Simulation summary

inverse Heusler Fe2CoSi [F-43m] (+2% biaxial strain in the (001) plane) was studied in GAM, where its net magnetic moment μ equals 1.49 μ_B/atom. In experiments on unstrained Fe2CoSi (F-43m), the saturation moment per atom is 1.22 μB (polycrystal, 5 K, SQUID magnetometry at 5 T).

Within r2SCAN meta-GGA, ordered Hf<sub>0.5</sub>Ti<sub>0.5</sub>CrN [#6] (+0.75% [100]/[010] shear strain) is found to have a net magnetic moment μ of 0.35 μ_B/atom.

Nb<sub>2</sub>FeCa<sub>3</sub>O<sub>9</sub> [#164] was studied in AM05, where its net magnetic moment μ equals 0.27 μ_B/atom.

Within DFT (PBEsol), Fe<sub>2</sub>SrSe<sub>6</sub> [#162] (remark: doubtful: the cell's symmetry or starting geometry may have kept it from a lower structure) is found to have a net magnetic moment μ of 0.18 μ_B/atom.

Within DFT (PBEsol), CrRuSb<sub>2</sub> [#26] (AFM ↑↑↓↓) is found to have a net magnetic moment μ of 0.00 μ_B/atom.

Ga<sub>2</sub>Rh<sub>4</sub>CrMg [#123] was studied in DFT-LDA, where its net magnetic moment μ equals 0.00 μ_B/atom.

Re2Se3Te [P-6m2] was studied in DFT-LDA, where its net magnetic moment μ equals 0.00 μ_B/atom.

CaLaIrCo [Amm2] was studied in DFT (PBEsol), where its net magnetic moment μ equals 0.16 μ_B/atom.

BaCrPO6 [P312] (on the lattice of BaMoPO6) was studied in WC, where its net magnetic moment μ equals 0.11 μ_B/atom.

Within MS0, SnNi<sub>6</sub>Cr [#123] is found to have a net magnetic moment μ of 0.65 μ_B/atom.

V<sub>2</sub>ErCs<sub>3</sub>O<sub>8</sub> [#164] was studied in r2SCAN+SOC, where its net magnetic moment μ equals 0.21 μ_B/atom.

CrTi3P4 [P2/m] was studied in HSE06 hybrid DFT (remark: not the ground state), where its net magnetic moment μ equals 0.45 μ_B/atom.